DFT results

N2TiW (R-3m, rhombohedral) (at 6 GPa) was studied in PBE, where its a equals 2.988 Å, its c equals 15.07 Å, its ρ equals 11.10 g/cm^3, its average nearest-neighbour interatomic distance equals 2.117 Å, its min. Ti–1NN distance equals 2.100 Å and its first-shell Ti bond distance (max.) equals 2.100 Å.

Within LDA, a sheet of MgSn2O3 (+2% uniaxial strain along a shortest lattice vector) is found to have an average electron effective mass of 0.86 mₑ.

Within PBE, layered perovskite O4RuSr2 (I4/mmm, tetragonal) (biaxially strained by -1.6% in the (001) plane) is found to have an a of 3.820 Å, a c of 13.05 Å, a ρ of 5.935 g/cm^3, an average nearest-neighbour interatomic distance of 2.129 Å, a min. Ru–1NN distance of 1.910 Å and a first-shell Ru bond distance (max.) of 2.116 Å. Measurements on unstrained O4RuSr2 (K2NiF4 type, I4/mmm) find a = 3.87, c = 12.74 Å and a density of 5.911 g/cm³.

Within MACE-MPA-0 (machine-learned potential), CaFe2LaO6 (Fm-3m, cubic) is found to have a frequency of the lowest Γ-point optical mode (negative values denote imaginary frequencies) of -204.6 cm^-1.

ordered BaZr0.5Ti0.5O3 (Fm-3m, cubic) (biaxially strained by +1% in the (001) plane) was studied in PBEsol, where its ρ equals 6.186 g/cm^3, its average nearest-neighbour interatomic distance equals 2.173 Å, its min. Zr–1NN distance equals 2.086 Å, its first-shell Zr bond distance (max.) equals 2.113 Å and its lattice strain perpendicular to the (001) planes equals -0.592 %.

ordered InSe0.75S0.25 (P3m1, trigonal) (biaxially strained by -1% in the (0001) plane) was studied in MACE-MPA-0+D3(BJ) (machine-learned potential), where its E(ε) − E(0) equals 1.773 meV per atom and its mean biaxial stress (tension positive) equals -0.975 GPa.

RuNiAl2 (Fm-3m) was studied in MACE-MPA-0 (machine-learned potential), where its mean atomic volume equals 13 Å³/atom.

Within EAM (force field), NiPtAl6 (P-6m2) is found to have a mean atomic volume of 17 Å³/atom.

Within PBE, ordered InGa0.5Al0.5O3 (Cm, monoclinic) (uniaxial strain ∥ [010]: +0.8%) is found to have a mean atomic volume of 12 Å³/atom.

Within PET-OMAD-S (machine-learned potential), ordered Ge1.5Si1.5N4 (P-6, hexagonal) (biaxially strained by -0.75% in the (0001) plane) is found to have a mean atomic volume of 11 Å³/atom.

Within PBE, ordered Ta1.5Nb0.5O5 (Pm, monoclinic) (uniaxial strain ∥ [010]: +1%) is found to have an E(ε) − E(0) of 2.591 meV per atom and a uniaxial stress (tension positive) of 6.207 GPa.

Within PBEsol, tetragonal HfO2 (biaxially strained by +1.6% in the (001) plane) (remark: doubtful) is found to have a frequency of the lowest Γ-point optical mode (negative values denote imaginary frequencies) of 32.76 cm^-1.

Within r2SCAN, a nanosheet of ordered WS0.5Se1.5 (uniaxial ΔL/L_0 = +0.8% along the in-plane direction orthogonal to a shortest lattice vector) (remark: doubtful) is found to have a valence band maximum below the vacuum level of 5.6 eV.

Hg2Te3Zn (P3m1, trigonal) was studied in AM05, where its bulk modulus equals 40 GPa.

Ga2InN3 (Cm, monoclinic) (uniaxial strain ∥ [010]: -1%) was studied in PW91, where its mean atomic volume equals 13 Å³/atom.

Within GFN1-xTB (tight binding), ordered MoS0.5Se1.5 (P-3m1, trigonal) (P-3m1 configuration, 5% heteroatomic pairs) (remark: doubtful: it relaxed to a cell whose proportions differ from the given one's by over 8%) is found to have an E − E(P3m1 ordering) of 5.519 meV per atom.

Within HSE06@PBE, CaHfO6SnSr (F-43m, cubic) is found to have a theoretical band-gap energy of 5.6 eV.

Within GW (G₀W₀@PBE), ordered GeS0.25Te0.75 (Pm, monoclinic) (biaxially strained by +2.25% in the (001) plane) is found to have a theoretical band-gap energy of 0.5 eV.

Li3Fe3PdO8 (R-3m) (-1.6% biaxial strain in the (0001) plane) was studied in LDA, where its density of states N(E) averaged over approximately E_F ± 0.4 eV equals 0.715 states/eV per atom, its spin polarization around the Fermi energy equals -1.79 % and its largest on-site spin moment equals 3.548 μB.

Within PBEsol, GaIn2PAs2 (P3m1) is found to have a C44 of 27.88 GPa, a Poisson's ratio (Voigt–Reuss–Hill average) of 0.284, a calculated Vickers hardness (empirical relation) of 4.752 GPa, a v_L (polycrystal) of 4.465 km s⁻¹, a v_t (polycrystal) of 2.454 km s⁻¹ and an elastic Debye temperature θ_D of 276.9 K.

AlGa2O6Sc (R3, rhombohedral) (strained +3% in shear between [0001] and [11-20]) was studied in SevenNet-l3i5 (machine-learned potential), where its E(ε) − E(0) equals 2.174 meV per atom and its shear stress equals 2.266 GPa.

Within HSE06@PBE, α-cristobalite O2Si (P41212, tetragonal) (uniaxial strain ∥ [110]: -2%) is found to have a theoretical direct gap E_g,dir of 7.367 eV. In the lab, unstrained O2Si (P42/mnm) shows an optical gap of 8.75 eV (single crystal, 290 K, optical absorption threshold).

Within revPBE, ordered Ta0.5Nb0.5VO5 (Pm, monoclinic) (at 5 GPa) is found to have a theoretical band-gap energy of 1.7 eV.

Within PBEsol, eta carbide (CFe2) (biaxially strained by +3% in the (100) plane) is found to have an a of 4.124 Å, a cell parameter along the b axis of 4.781 Å, a c of 2.888 Å, a ρ of 7.216 g/cm^3, an average nearest-neighbour interatomic distance of 1.926 Å and a min. C–1NN distance of 1.926 Å. Experimentally, CFe2 (Pnnm) has a = 4.318 Å (nanostructure, quoted experiment, on the paper's own axes). Experimentally, unstrained CFe2 (phase not stated) has a density of 7.16 g/cm³ (X-ray density).

Within PBE, FeTeSe (Pmn21) (+1.5% uniaxial strain along [010]) (remark: doubtful: the gap is so narrow that the bands may be crossed or inverted) is found to have a theoretical band-gap energy of 0.1 eV.

O8Ru3Ta (Cmmm, orthorhombic) was studied in PBE, where its density of states N(E) averaged over approximately E_F ± 0.4 eV equals 0.594 states/eV per atom.

LuSe (P63/mmc, hexagonal) was studied in PBEsol, where its DOS at the Fermi level equals 0.721 states/eV per atom and its average electron speed at the Fermi level equals 4.321 10⁵ m/s.

Within LDA, Zr2TiS6 (P-3m1) is found to have a mean atomic volume of 17 Å³/atom.

Within PBE+D3(BJ), ordered Ba0.5Sr0.5F2 (P4/mmm, tetragonal) is found to have an average electron effective mass of 0.53 mₑ.

chalcopyrite AgGaSe2 (I-42d, tetragonal) was studied in PBEsol, where its mean atomic volume equals 24 Å³/atom. When AgGaSe2 (I-42d) is measured, the volume is 24.42 Å³/atom (diffraction).

ordered InP0.5As0.5 (Pmn21, orthorhombic) was studied in GFN1-xTB (tight binding), where its E − E(I-42d ordering) equals 4.453 meV per atom.

Within r²SCAN+rVV10, GeSe2 (Ibam, orthorhombic) is found to have an average electron effective mass of 0.47 mₑ.